DFT results

ZrPtPdZn [Imm2] by hybrid DFT (HSE06) → lowest optical phonon at the zone centre (negative if imaginary) 82.47 cm⁻¹
tetragonal C1 Ca1 Ni1 [P42/mmc], using the CaNiN cell parameters by SOGGA → lowest optical phonon at the zone centre (negative if imaginary) 112.0 cm⁻¹
tetragonal Ni1 Ti2 W1 [P4/mmm] by hybrid DFT (HSE06) → volume 14.7 Å³ per atom
tetragonal Li2 O5 Sc2 Se2 Sr3 [I4/mmm] by DFT (PBEsol) → electron effective mass 0.45 electron masses
rhombohedral Hg1 Mg2 Te4 Zn1 [R3m] by DFT (PBEsol) → formation energy -0.53 eV per atom
cubic Al8 Cu1 Pt3 [Pm-3m] by MACE-MPA-0 (machine-learned potential) → shear modulus (Hill average) 41.39 GPa, Young's modulus (Hill average) 110.7 GPa, elastic constant C11 154.1 GPa, elastic constant C12 93.40 GPa, elastic constant C44 50.95 GPa, Poisson's ratio (Hill average) 0.338
tetragonal Al4 Ga1 Sb5 [I-4] by DD-PBE0 → calculated smallest direct gap 1.606 eV; vs observed: Al0.8Ga0.2Sb (alloy, F-43m): band gap 1.49 eV (300 K, cast ingot, p-type 8.6e17 to 2.8e18 cm-3, optical)
α-hafnium, -1% equibiaxial strain in (10-10) by HSEsol → density of states within about 0.2 eV of the Fermi level 0.493 states/eV per atom, mean Fermi velocity 5.580 10⁵ m/s, energy relative to the unstrained cell 2.549 meV/atom, mean in-plane stress, positive in tension -2.033 GPa
tetragonal C4 Co4 Lu3 Y1 [I-42m] by DFT (r2SCAN) → density of states within about 0.4 eV of the Fermi level 0.459 states/eV per atom, spin polarisation near the Fermi level -21.09 %, highest zone-centre vibration of the computed cell 864.5 cm⁻¹, largest spin moment on one atom 1.162 μB, energy of mixing from YCoC and LuCoC in the P42/mmc structure 2.215 meV/atom
monoclinic As2 In1 P2 Sb3 [Cm], using the InGa3P2As2 cell parameters by DFT (PBEsol) → calculated band gap 0.00 eV
Nb2CuCS2 [P3m1] by TM → density of states within about 0.2 eV of the Fermi level 0.276 states/eV per atom
MgLa2FeO6 [R-3] by DFT (r2SCAN) (remark: doubtful) → volume 11.8 Å³ per atom
cubic Ir1 Pd1 Si1 [F-43m] by hybrid DFT (HSE06) → density of states within about 0.2 eV of the Fermi level 0.297 states/eV per atom, mean Fermi velocity 9.989 10⁵ m/s
chalcopyrite CdSnAs2 [I-42d], +1% uniaxial strain along [110] by HISS → calculated smallest direct gap 0.599 eV; vs observed: unstrained CdSnAs2 (chalcopyrite, I-42d): band gap 0.26 eV (0 K)
Mg2Cd2SSe3 [P3m1], +2% biaxial strain in the (11-20) plane, other dimensions held by DFT (PBEsol) → energy relative to the unstrained cell 7.192 meV/atom, mean in-plane stress, positive in tension 2.115 GPa
Ac4SeS3Te2 [Cm] by hybrid DFT (HSE06) → formation energy -2.27 eV per atom
CaPtLi2 [P4/mmm], on the lattice of CaPtAu2 by MACE-MPA-0 (machine-learned potential) → lowest optical phonon at the zone centre (negative if imaginary) -39.94 cm⁻¹
Si11C [P3m1] by DFT (PBEsol) → density of states within about 0.4 eV of the Fermi level 0.092 states/eV per atom
cubic N1 Ta1 Ti3 [Pm-3m] by HISS+SOC → volume 14.2 Å³ per atom
rhombohedral Al4 Mo1 [R-3m] by MS1 → density of states within about 0.2 eV of the Fermi level 0.424 states/eV per atom
rhombohedral lanthanum fluoride selenide [R-3m], using the LaSF cell parameters by hybrid DFT (HSE06) → calculated band gap 3.23 eV; vs observed: unstrained LaSeF (P4/nmm): band gap 2.3 eV (powder, diffuse reflectance)
tetragonal magnesium telluride [P42/mnm] by DFT (r2SCAN) → lowest optical phonon at the zone centre (negative if imaginary) 15.30 cm⁻¹
Ir2Cu2Pt [C2/m] by DFT (r2SCAN) → volume 13.5 Å³ per atom
hexagonal Au1 La1 Sn1 [P63mc] by PET-OMat-S (machine-learned potential) (remark: without LO-TO splitting) → highest zone-center phonon 146 cm⁻¹
IrCd2 [Fm-3m] by hybrid DFT (HSE06) → formation energy 0.30 eV per atom
tetragonal Ag1 Ga1 Pt2 [I4/mmm] by WC → resistivity times mean free path, ρλ (in the basal plane) 13.56 10⁻¹⁶ Ω m², resistivity times mean free path, ρλ (along c) 8.111 10⁻¹⁶ Ω m²
AuCd-type NbPt by DFT (PBEsol) → bulk modulus 255 GPa
NbOClBr2 [C2], -2.4% uniaxial strain along [100] by r2SCAN+D3(BJ)-ATM → volume 25.0 Å³ per atom
TlCu2InCl6 [R-3], at 4 GPa by PET-OMat-S (machine-learned potential) → volume 24.3 Å³ per atom
cubic CmPt2 [Fd-3m] by optPBE-vdW → volume 19.5 Å³ per atom
rhombohedral zinc tin phosphide [R3m] by hybrid DFT (HSE06) → calculated smallest direct gap 0.471 eV; vs observed: ZnSnP2 (chalcopyrite, I-42d): band gap 1.45 eV (300 K, direct, undoped)
cubic Fe4 Hf1 Ru1 [F-43m] by hybrid DFT (HSE06) → density of states within about 0.2 eV of the Fermi level 0.242 states/eV per atom, spin polarisation near the Fermi level 41.20 %, shear modulus (Hill average) 90.32 GPa, Young's modulus (Hill average) 230.1 GPa, elastic constant C11 294.6 GPa, elastic constant C12 106.9 GPa